{"formula": "CdSbP", "sg": "P3m1", "xc": "r2SCAN+rVV10", "remark": "without LO-TO splitting", "highest phonon wavenumber at q = 0 (without LO–TO splitting) [1/cm]": 247}
{"formula": "FeB", "sg": "P-6m2", "case": "(11-20) plane strained biaxially by +0.75%", "xc": "DFT-HSE06", "remark": "without LO-TO splitting", "highest phonon wavenumber at q = 0 (without LO–TO splitting) [1/cm]": 634}
{"formula": "CdHg3S4", "sg": "R3m", "case": "at 0.5 GPa", "xc": "Stillinger-Weber (force field)", "remark": "without LO-TO splitting", "highest phonon wavenumber at q = 0 (without LO–TO splitting) [1/cm]": 370}
{"formula": "Zr2MgAl", "sg": "Cmmm", "xc": "PET-OMAD-S (machine-learned potential)", "remark": "without LO-TO splitting", "highest phonon wavenumber at q = 0 (without LO–TO splitting) [1/cm]": 292}
{"formula": "NiSi2", "sg": "Fm-3m", "case": "+2.25% biaxial strain in the (110) plane, other dimensions held", "xc": "optPBE-vdW", "remark": "without LO-TO splitting", "highest phonon wavenumber at q = 0 (without LO–TO splitting) [1/cm]": 284}
{"formula": "Rb2KTlI4", "sg": "P2/m", "xc": "DFT-PBEsol", "remark": "without LO-TO splitting", "highest phonon wavenumber at q = 0 (without LO–TO splitting) [1/cm]": 109}
{"formula": "D022 VPt3", "sg": "I4/mmm", "case": "+1.5% uniaxial strain along [110], other dimensions held", "xc": "MEAM (force field)", "remark": "without LO-TO splitting", "highest phonon wavenumber at q = 0 (without LO–TO splitting) [1/cm]": 339}
{"formula": "TiAg3", "sg": "P63/mmc", "case": "(0001) plane strained biaxially by +1%", "xc": "MACE-MPA-0 (machine-learned potential)", "remark": "without LO-TO splitting", "highest phonon wavenumber at q = 0 (without LO–TO splitting) [1/cm]": 186}
{"formula": "IrB", "sg": "P63/mmc", "xc": "SOGGA", "remark": "without LO-TO splitting", "highest phonon wavenumber at q = 0 (without LO–TO splitting) [1/cm]": 699}
{"formula": "RuCuAl2", "sg": "R3m", "xc": "DFT-PBEsol", "remark": "without LO-TO splitting", "highest phonon wavenumber at q = 0 (without LO–TO splitting) [1/cm]": 355}
{"formula": "Ni5Pd", "sg": "R32", "xc": "SevenNet-l3i5 (machine-learned potential)", "remark": "without LO-TO splitting", "highest phonon wavenumber at q = 0 (without LO–TO splitting) [1/cm]": 279}
{"formula": "LaAuS2", "sg": "P21/m", "case": "uniaxial strain ε = +2.4% along [100]", "xc": "DFT-PBEsol", "remark": "without LO-TO splitting", "highest phonon wavenumber at q = 0 (without LO–TO splitting) [1/cm]": 386}
{"formula": "AlBN2", "sg": "R3m", "xc": "DFT-r2SCAN", "remark": "without LO-TO splitting", "highest phonon wavenumber at q = 0 (without LO–TO splitting) [1/cm]": 1166}
{"formula": "TeO2", "sg": "Fdd2", "case": "at p = 15 GPa", "xc": "DFT-PBEsol", "remark": "without LO-TO splitting", "highest phonon wavenumber at q = 0 (without LO–TO splitting) [1/cm]": 703, "experiment": "TeO2 (P43212) at ambient pressure: highest zone-centre phonon 786 cm⁻¹ (single crystal, 85 K, Raman scattering)"}
{"formula": "HgMg3SeTe3", "sg": "P3m1", "xc": "DFT-PBEsol", "remark": "without LO-TO splitting", "highest phonon wavenumber at q = 0 (without LO–TO splitting) [1/cm]": 294}
{"formula": "HfSiGe2O8", "sg": "Cmm2", "xc": "PET-MAD-S 1.6 (machine-learned potential)", "remark": "without LO-TO splitting", "highest phonon wavenumber at q = 0 (without LO–TO splitting) [1/cm]": 884}